DFT results

P replacing O (PO) (next to 2 Ca and 4 Sr) in Sr3CaO4 (#221) (sublattice concentration 1/16) was studied in HSE06, where its calculated maximum bandgap in the neighbourhood of the Fermi energy equals 2.091 eV, its calculated energy gap between occupied and unoccupied states equals 1.124 eV, its cell spin magnetic moment equals 1 Bohr magnetons and its largest local magnetic moment (spin contribution) equals 0.605 Bohr magnetons. Within HSE06, a neutral Si antisite on the Ti site (SiTi) in Fe4TiSi3 (#123) (supercell of 32 atoms) is found to have a calculated maximum bandgap in the neighbourhood of the Fermi energy of 0.916 eV and a calculated energy gap between occupied and unoccupied states of 0.916 eV. A neutral Ga self-interstitial (Ga_i) in TlGaO2 (#46) (supercell of 32 atoms) was studied in PBEsol, where its calculated maximum bandgap in the neighbourhood of the Fermi energy equals 0.735 eV and its calculated energy gap between occupied and unoccupied states equals 0.000 eV. Li3AlGa2O6 (#12) was studied in TASK, where its calculated maximum bandgap in the neighbourhood of the Fermi energy equals 6.668 eV and its calculated energy gap between occupied and unoccupied states equals 6.668 eV. As measured, BaS3 (P-421m) has a band gap of 2.51 eV (nanostructure, diffuse reflectance). Bi substituting for S (5-fold site) in BaS3 (Aea2) (1 in 24) was studied in B3PW91, where its calculated maximum bandgap in the neighbourhood of the Fermi energy equals 1.337 eV, its calculated energy gap between occupied and unoccupied states equals 1.337 eV, its cell spin magnetic moment equals 1 Bohr magnetons and its largest local magnetic moment (spin contribution) equals 0.333 Bohr magnetons. Se replacing Te (SeTe) (site 2 of 3) in BaLaCuTe3 (#62) (4.17% Se-doped) was studied in HSE06, where its calculated maximum bandgap in the neighbourhood of the Fermi energy equals 1.445 eV and its calculated energy gap between occupied and unoccupied states equals 1.445 eV. Within HSE06, a neutral Hg antisite on the Cs site (HgCs) in Cs2PdHgBr6 (#139) (supercell of 40 atoms) is found to have a calculated maximum bandgap in the neighbourhood of the Fermi energy of 1.143 eV, a calculated energy gap between occupied and unoccupied states of 0.915 eV, a cell spin magnetic moment of 1 Bohr magnetons and a largest local magnetic moment (spin contribution) of 0.433 Bohr magnetons. Within r²SCAN+rVV10, Br replacing I (BrI) in Rb3OI (#194) (sublattice concentration 1/6) is found to have a calculated maximum bandgap in the neighbourhood of the Fermi energy of 1.268 eV and a calculated energy gap between occupied and unoccupied states of 1.268 eV. Rb2MnCl5Br (I4mm) was studied in DD-RSH-CAM (remark: doubtful), where its calculated maximum bandgap in the neighbourhood of the Fermi energy equals 3.447 eV. Mg2Cd3Zn3S8 (#6) was studied in r²SCAN, where its calculated maximum bandgap in the neighbourhood of the Fermi energy equals 2.266 eV and its calculated energy gap between occupied and unoccupied states equals 2.266 eV. Measurements on undoped In2O3 (corundum (α), R-3c) find an optical gap of 3.7 eV. Within HISS, Li replacing In (LiIn) in rh-indium oxide (3.57% Li-doped) is found to have a calculated maximum bandgap in the neighbourhood of the Fermi energy of 1.703 eV, a calculated energy gap between occupied and unoccupied states of 1.074 eV, a cell spin magnetic moment of 2 Bohr magnetons and a largest local magnetic moment (spin contribution) of 0.615 Bohr magnetons. As measured, undoped GaAs0.5Sb0.5 (alloy, F-43m) has a band gap of 0.81 eV. A neutral Sb-site vacancy (VSb) (site 1 of 2) in Ga2AsSb (#1) (supercell of 32 atoms) was studied in PBEsol, where its calculated maximum bandgap in the neighbourhood of the Fermi energy equals 0.214 eV and its calculated energy gap between occupied and unoccupied states equals 0.000 eV.